First-principles data

Within HSE06@PBE, HfSnO4 (P21/c) (+3% uniaxial strain along [001]) is found to have a computed min. direct gap of 4.269 eV. Within HSE06@PBE, CdCl2 (R-3m) (+1% uniaxial strain along [11-20]) is found to have a computed min. direct gap of 4.873 eV. Measurements on unstrained CdCl2 (R-3m) find a band gap of 6.4 eV (single crystal, near-normal-incidence reflectance). A free-standing 2D crystal of ScTeCl (uniaxially strained by +1% along a shortest lattice vector) was studied in PW91, where its computed min. direct gap equals 2.087 eV. Within HSE06+D3(BJ)-ATM, scandium aluminum nitride (Sc6AlN7) (C2/m) is found to have a computed min. direct gap of 1.807 eV. wurtzite SiGe (P63mc) was studied in r²SCAN, where its computed min. direct gap equals 0.762 eV. MgScGaSnN4 (Pm) (+1.2% biaxial strain in the (100) plane) was studied in GGA-PBEsol, where its computed min. direct gap equals 1.179 eV. Within HSE06@PBE, 8H-ZnS (P63mc) (uniaxial [0001] strain of +4.5%) is found to have a computed min. direct gap of 2.871 eV. In experiments on unstrained ZnS (8H, P63mc), the band gap is 3.83 eV. cesium lead tin chloride (Cs2PbSnCl6) (P4/mmm) (shear strain of +3.6% between the [110] and [001] directions) was studied in GGA-PBEsol, where its computed min. direct gap equals 1.008 eV. Within PBEsol+D3, magnesium oxide (MgO) (F-43m) is found to have a computed min. direct gap of 3.423 eV. Measurements on MgO (Fm-3m) find a band gap of 7.7 eV (approximate). Within HSE, Ge2SiN4 (Cc) is found to have a computed min. direct gap of 4.372 eV. Sc2GeSb2Se7 (P-3m1) (under biaxial strain of +1.5% in the (0001) plane) was studied in HSE, where its computed min. direct gap equals 0.777 eV. Y2GeSiO7 (Cm) (uniaxial strain ∥ [001]: -1.5%, transverse dimensions constant) was studied in HSE06@PBE, where its computed min. direct gap equals 6.211 eV. Within PBE0, rhombohedral BaTiO3 (under biaxial strain of +3% in the (0001) plane) is found to have a computed min. direct gap of 5.444 eV. In experiments on unstrained BaTiO3 (tetragonal, P4mm), the smallest direct gap is 3.05 eV (single crystal, 298 K, from k^2 extrapolation, optical absorption edge). Within GGA-PBEsol, yttrium scandium indium nitride (Y4Sc3InN8) (P2/m) is found to have a computed min. direct gap of 0.328 eV. ordered Si2.5Ge0.5N4 (Pm) (under biaxial strain of +1% in the (001) plane) was studied in PBE0@PBE, where its computed min. direct gap equals 6.259 eV. A free-standing 2D crystal of lead titanium bromide (PbTiBr6) (uniaxially strained by +3.2% along a shortest lattice vector) was studied in GGA-PBE, where its computed min. direct gap equals 1.498 eV.